According to PBEsol, Ti3VSi3Ge in Pm (+1% biaxial strain in the (010) plane) has an atomic volume of 14.3 Å³ per atom. At the PBEsol level, a two-dimensional crystal of FeRhO₄ shows an average nearest-neighbor distance of 1.899 Å, a separation of the outermost nuclei along the surface normal of 1.908 Å, an a of 2.927 Å, a b of 5.106 Å and an average of the 6 shortest interatomic distances from the Rh site of 1.991 Å. At the PBEsol level, FeSi-type RuSi in P213 (remark: doubtful: the gap is so narrow that the bands may be inverted) shows a conduction-band effective mass of 0.94 m₀. At the PBE+D3(BJ) level, Ge5SiP6 in Cm (+1.2% uniaxial strain along [100]) shows a strain energy per atom of 0.247 meV per atom and an applied uniaxial stress (σ > 0 for tension) of 0.404 GPa. According to PBEsol, ScGe₂NbO₈ in I-4 (-1% [001] uniaxial strain) (remark: doubtful) has a directional harmonic mean hole mass ⟨1/mh*⟩⁻¹ of 4.029 m₀. According to WC, CeIrAs in P63/mmc (on the lattice of CeNiAs) has an electronic DOS in a window of about ±0.2 eV centered on the Fermi energy of 1.047 states/eV per atom. At the PBE level, ScGa3O6 in R3 shows a frequency of the lowest Γ-point optical mode (negative values denote imaginary frequencies) of 151.6 cm^-1. At the WC level, Fe5Co4Pt in P4/mmm shows an electronic DOS in a window of about ±0.2 eV centered on the Fermi energy of 0.709 states/eV per atom, a spin polarization near the Fermi level of -56.37 % and a largest atomic spin magnetic moment of 2.833 Bohr magnetons. According to PBEsol, ordered Mg₀.₄Zn₀.₆O in Imm2 (biaxially strained by +0.5% in the (010) plane) has a directional harmonic mean hole mass ⟨1/mh*⟩⁻¹ of 1.170 m₀, a strain energy per atom of 0.346 meV per atom and an average in-plane stress (tensile positive) of 1.109 GPa. According to MACE-MPA-0 (machine-learned potential), strontium titanium oxide in R3m has a ΔE relative to P4mm of -0.53 meV per atom. According to PET-OMat-S (machine-learned potential), SnS2 in Fd-3m (+0.75% biaxial strain in the (001) plane) has an atomic volume of 24.4 Å³ per atom. At the PBEsol level, AuCs in Pm-3m shows a calculated density of 7.562 g/cm³, an average nearest-neighbor distance of 3.610 Å, an a of 4.169 Å and an average of the 8 shortest interatomic distances from the Cs site of 3.610 Å. Experiment gives it a density of 7.065 g/cm³ (CsCl type) and a = 4.263 Å (X-ray diffraction).